Computed values

According to r2SCAN meta-GGA, B2 rubidium iodide has an atomic volume of 43.5 A^3/atom. As measured, RbI (Fm-3m) has a volume of 49.21 Å³/atom (diffraction).
According to r2SCAN+rVV10, LiGaSe<sub>2</sub> (LGSe) (P4<sub>1</sub>2<sub>1</sub>2, #92) has a mass density of 4.08 g cm⁻³, an energy relative to competing phases of 47 meV per atom and an atomization energy per atom of 3.51 eV/atom. In the lab, LiGaSe2 (Pna21) shows a density of 4.24 g/cm³ (single crystal, calculated from X-ray cell).
At the PBE0 level, NaAlF<sub>4</sub> (sodium tetrafluoroaluminate) (Cmcm, #63) shows a calculated band gap E<sub>g</sub> of 9.89 eV.
At the r2SCAN+rVV10 level, Mn<sub>5</sub>Be<sub>4</sub>Ga<sub>3</sub> (P4/mmm, #123) shows a ΔH<sub>f</sub> of -0.14 eV/atom.